| crystal | space group | system | method | remark | result | expt. |
|---|---|---|---|---|---|---|
| GaAl4N5 | I4/m, #87 | - | PET-OMAD-S (machine-learned potential) | without LO-TO splitting | top zone-centre optical mode 688 cm⁻¹ | - |
| barium metastannate | C2/m, #12 | lattice fixed to that of PbSnO3 | rVV10 | without LO-TO splitting | top zone-centre optical mode 641 cm⁻¹ | BaSnO3 (cubic perovskite, Pm-3m): highest zone-centre phonon 723 cm⁻¹ (single crystal, LO3 mode, flux-grown, far-IR spectroscopy) |
| HfSnO4 | Cmmm, #65 | - | GLLB-SC | - | calculated energy band gap 4.91 eV | - |
| magnesium orthogermanate | Fd-3m, #227 | - | r2SCAN | - | low-frequency dielectric constant 8.0 | - |
| Nb2VMo | Fm-3m, #225 | - | optB88-vdW | - | DOS within ~0.2 eV of E_F 1.254 states/eV per atom; mean magnitude of the group velocity on the Fermi surface 4.848 10⁵ m/s | - |
| In6Te3SeS2 | P1, #1 | - | SevenNet-l3i5+D3(BJ) (machine-learned potential) | - | bulk modulus B 22 GPa | - |
| Y2AgCu3 | P4mm, #99 | - | PET-OMat-S (machine-learned potential) | - | formation energy per atom -0.21 eV atom⁻¹ | - |
| InMgBi | F-43m, #216 | at p = 3 GPa | PBEsol | - | lowest optical phonon frequency at Γ (imaginary shown as negative) 108.8 cm⁻¹ | - |
| BaPdInAl | R3m, #160 | - | PET-OMat-S (machine-learned potential) | - | modulus of rigidity (Hill average) 18.42 GPa; VRH-averaged elastic modulus E 48.48 GPa; single-crystal elastic constant C11 82.15 GPa; single-crystal elastic constant C12 33.68 GPa; single-crystal elastic constant C13 26.63 GPa; single-crystal elastic constant C33 62.36 GPa | - |
| ReO3-type calcium zirconium hexafluoride | - | biaxially strained by +0.8% in the (001) plane | PBEsol | without LO-TO splitting | top zone-centre optical mode 612 cm⁻¹ | unstrained CaZrF6 (Fm-3m): highest zone-centre phonon 637 cm⁻¹ (powder, 295 K, micro-Raman) |
| AgHg2AlTe4 | I-42m, #121 | at p = 1.5 GPa | r²SCAN0 | - | calculated energy band gap 1.90 eV | - |
| NbSi4C2Ge3 | Imm2, #44 | - | r2SCAN | - | lowest optical phonon frequency at Γ (imaginary shown as negative) 93.30 cm⁻¹ | - |
| ilmenite-type zinc metagermanate | R-3, #148 | - | evGW0@r²SCAN | - | calculated energy band gap 5.05 eV | - |
| La2CuZnSi2 | P-6m2 | - | PBEsol | - | calculated energy band gap 0.00 eV | - |
| CsK2Tl3I6 | Cm, #8 | - | HSE06 | doubtful: it includes the strain energy of another functional's geometry | mixing energy relative to KTlI2 and CsTlI2 in the R3m structure 2.933 meV atom⁻¹ | - |
| In4Al2As3Sb3 | P3m1, #156 | - | r2SCAN | - | volume per atom 29.9 A^3/atom | - |
| LaYCuGe | Amm2 | - | PET-MAD-S 1.6 (machine-learned potential) | - | modulus of rigidity (Hill average) 29.04 GPa; VRH-averaged elastic modulus E 75.03 GPa; VRH Poisson's ratio 0.292; isotropic aggregate V_P 4.007 km/s; speed of sound (shear waves, polycrystal) 2.172 km/s; elastic-constant Debye temperature T_D 248.3 K | - |
| palladium ditelluride | Pa-3, #205 | - | PBEsol | - | isotropic aggregate V_P 3.925 km/s; speed of sound (shear waves, polycrystal) 1.829 km/s; elastic-constant Debye temperature T_D 213.5 K | PdTe2 (trigonal CdI2 type, P-3m1): Debye temperature 202 K (single crystal, calorimetric, thermal relaxation calorimetry) |
| Sc3As2Se | Immm, #71 | - | HSE06 | - | volume per atom 20.3 A^3/atom | - |
| PbMnBr2I2 | C2/m, #12 | lattice fixed to that of PbCdBr2I2 | HSE06+D3(BJ) | - | magnetic moment per atom 0.83 μ_B/atom | - |
| Pd5PtAg2 | Immm, #71 | - | PET-MAD-S 1.6 (machine-learned potential) | - | speed of sound (shear waves, polycrystal) 2.005 km/s; elastic-constant Debye temperature T_D 269.6 K | - |
| Ta3P5 | Cmcm | - | HSE06 | - | calculated energy band gap 0.00 eV | - |
| ScSbO4 | Cmmm | +1.6% uniaxial strain along [010], other dimensions held | RS-DDH | - | calculated smallest direct gap 3.848 eV | - |
| CaSnO2S | P4mm, #99 | - | mTASK | doubtful | directional harmonic mean hole mass ⟨1/m_h*⟩⁻¹ 1.255 m0 | - |